Calculated properties

* Pb3ZrTiRuO9 (space group Amm2), +1.2% biaxial strain in the (100) plane: WC net magnetization 0.12 μB/atom
* Sr₃SiO (space group Pnma, no. 62), +1.2% biaxial strain in the (001) plane: HSE06 calculated Eg^dir 0.863 eV; vs measured: unstrained Sr3SiO (Pnma): band gap = 0.84 eV (powder, diffuse reflectance)
* Zn₃InAlTe₆ (space group R3, no. 146): HSE06 average volume per atom 31.5 Å^3/atom
* NiAl₂ (space group C2/m, no. 12): PBEsol average volume per atom 13.4 Å^3/atom
* Au₈Zn₂Mg (space group C2/m, no. 12): PBEsol (remark: without LO-TO splitting) highest phonon wavenumber at q = 0 (without LO–TO splitting) 255 1/cm
* Sc₃Pt₂Ga (space group Immm, no. 71), +0.5% biaxial strain in the (010) plane: r²SCAN density of states N(E) averaged over approximately EF ± 0.2 eV 0.488 states/eV per atom, E(ε) − E(0) 0.347 meV atom⁻¹, mean in-plane stress σ∥ (positive = tensile) 0.715 GPa
* CaPb2S3 (space group P-3m1): HISS electron band mass 0.26 m0
* HfTa₂TiO₈ (space group P2/m, no. 10), at 5 GPa: HSE06 highest spin magnetic moment among all atomic sites 0.905 Bohr magnetons
* MnGeO2 (space group Cmc21), +1% biaxial strain in the (010) plane: SCAN+rVV10 highest spin magnetic moment among all atomic sites 4.385 Bohr magnetons
* dicobalt boride (space group I4/mcm, no. 140), -0.5% uniaxial strain along [110]: HSE12s (remark: doubtful: it relaxed to a cell whose proportions differ from the given one's by over 8%) calculated E_gap 0.00 eV; vs measured: unstrained Co2B (I4/mcm): band gap = 0 eV (a metal, no gap)
* SrPtF₆ (space group Fm-3m, no. 225), +4.5% biaxial strain in the (001) plane: PBEsol E(ε) − E(0) 27.32 meV atom⁻¹, mean in-plane stress σ∥ (positive = tensile) 4.251 GPa
* InGa₅Te₃Se₃ (space group Cm, no. 8), +0.5% biaxial strain in the (001) plane: vdW-DF-cx hole effective mass (harmonic mean over directions) 0.398 m0